Calculations on PbSiC2 [P3m1, trigonal] with HSE06@PBE yield a calculated minimum direct energy gap of 1.153 eV.

With GW (G0W0 from LDA), we obtain for WMoS3Se [P3m1, trigonal] ((0001) plane strained biaxially by -0.5%) (remark: doubtful) a calculated minimum direct energy gap of 1.992 eV.

With r2SCAN, we obtain for Ba4Zr2SnPbO12 [I4/mmm] (+1.12% shear strain between [110] and [001]) a calculated minimum direct energy gap of 1.832 eV.

With PBE0@PBE, we obtain for Ga2AlN3 [Cm] (-0.75% biaxial strain in the (001) plane) a calculated minimum direct energy gap of 4.397 eV. Experiment gives Ga2AlN3 (alloy, P63mc) a band gap of 4.09 eV (film, photoluminescence peak).

Calculations on LaSc2YO6 (lanthanum scandium yttrium oxide) [R32, rhombohedral] with HSE06 yield a calculated minimum direct energy gap of 5.615 eV.

Calculations on NaLiS2 (sodium lithium sulfide) [P3m1, trigonal] (+1.5% biaxial strain in (0001), no Poisson relaxation) with GW (G0W0 from PBE) yield a calculated minimum direct energy gap of 2.814 eV.

Calculations on Mg2ZnO3 (magnesium zinc oxide) [P-3m1, trigonal] with GW (G0W0 from PBE) yield a calculated minimum direct energy gap of 5.322 eV.

With GW (G0W0 from PBEsol), we obtain for half-Heusler TiPtGe [F-43m, cubic] ((001) plane strained biaxially by -0.8%) a calculated minimum direct energy gap of 2.220 eV.

With LDA (VWN), we obtain for cubic CsPbBr3 [Pm-3m, cubic] ((111) plane strained biaxially by +3%) a calculated minimum direct energy gap of 1.326 eV.

With GFN1-xTB (tight binding), we obtain for GeSi7 [Amm2, orthorhombic] (uniaxial [001] strain of -0.5%) a calculated minimum direct energy gap of 0.398 eV.

With rSCAN, we obtain for CaCdZnSb2 [P3m1] (-1% biaxial strain in the (0001) plane) a calculated minimum direct energy gap of 0.473 eV.

Calculations on CSi5N8 [I-4] (-1% uniaxial strain along [001]) with HSE06@PBE yield a calculated minimum direct energy gap of 4.052 eV.

With HSE06@PBE, we obtain for 4H-SiC (initially P63mc, polymorph 1) a calculated minimum direct energy gap of 4.431 eV. When SiC (cubic, F-43m) is measured, the smallest direct gap is 6.0 eV (300 K).

With HSE06, we obtain for SrTiO3 [P4mm] a calculated minimum direct energy gap of 3.695 eV. In the lab, SrTiO3 (cubic perovskite) shows a smallest direct gap of 3.75 eV (Γ-Γ).

With PBE+D4, we obtain for Na3AsS4 [P-42_1c, tetragonal] ((100) plane strained biaxially by +2.4%) a calculated minimum direct energy gap of 1.558 eV.

With PBE, we obtain for YAlO3 (yttrium aluminum oxide) [Imma, orthorhombic] a calculated minimum direct energy gap of 4.391 eV.